Simulation summary

compound  symmetry  system  method  result  experiment
Ni-Cu-Sn compound Ni3Cu3Sn2  Pm  -  LDA  E_form 0.0 eV per atom  -
Cu4AlVO6 (copper aluminum vanadium oxide)  F222  -  LDA  near-Fermi-level density of states (DOS, window half-width ≈ 0.4 eV) 0.494 states/eV per atom; spin polarisation near the Fermi level 45.06 %; maximum spin magnetic moment on a single atom 0.843 Bohr magnetons  -
Fe-Co-Ni compound Fe2CoNi2  I4mm  -  r2SCAN  volume 11 Å³/atom  -
NbSnTe4 (niobium tin telluride)  P3m1  -0.75% biaxial strain in the (0001) plane  revPBE  computed electronic band gap 0.0 eV  -
hexagonal lithium phosphide  -  +0.5% biaxial strain in the (11-20) plane  PBEsol  volume 15 Å³/atom  unstrained Li3P (P63/mmc): volume 14.63 Å³/atom (167 K, diffraction)
TlI  Fm-3m  -  rSCAN  bulk modulus K 16 GPa  TlI (Cmcm): bulk modulus 17.1 GPa
HfNiSi4  P2/c  at 6 GPa  PBEsol  near-Fermi-level density of states (DOS, window half-width ≈ 0.4 eV) 0.329 states/eV per atom  -
Ge2 S1 Se1  -  nanosheet, +4.8% biaxial strain in its plane  WC  ΔE vs. the undeformed cell 32.73 meV per atom; average in-plane stress (tensile positive) 2.332 N/m  -
Cu-Al compound Cu3Al5  Pm  -1.2% biaxial strain in the (001) plane  PBE  a 4.524 Å; lattice constant b 2.760 Å; lattice parameter c 9.322 Å; density 4.722 g cm⁻³; average nearest-neighbor distance 2.621 Å; smallest first-neighbour distance of aluminum 2.575 Å  -
In-W compound InW3  Fm-3m  -  PET-MAD-S 1.6 (machine-learned potential)  volume 17 Å³/atom  -
PZT 50/50  P4/mmm  -  MACE-MPA-0 (machine-learned potential)  bulk modulus K 166 GPa  PbZr0.5Ti0.5O3 (alloy): bulk modulus 76 GPa (ceramic, sample possibly porous)
C1 Hf1 N3 Zr3  R3m  -  PET-OMat-S (machine-learned potential)  bulk modulus K 232 GPa  -
hcp cadmium  -  at 2 GPa  LDA  near-Fermi-level density of states (DOS, window half-width ≈ 0.2 eV) 0.201 states/eV per atom; avg. Fermi velocity vF 14.13 10⁵ m/s  -
HfTaNb2N4 (hafnium tantalum niobium nitride)  Pmm2  -1.5% biaxial strain in the (001) plane  PET-OMat-S (machine-learned potential)  ΔE vs. the undeformed cell 9.806 meV per atom; mean biaxial stress (tension positive) -9.606 GPa  -
Ir-Au-Ga-Sn compound Ir2Au2Ga3Sn3  Pm  -  PET-MAD-S 1.6 (machine-learned potential)  softest optical mode frequency at q = 0 (negative if unstable) 40.69 cm^-1  -
Cu-Ni-Sn compound Cu5NiSn2  Amm2  -  PET-OMat-S (machine-learned potential)  E_form 0.0 eV per atom  -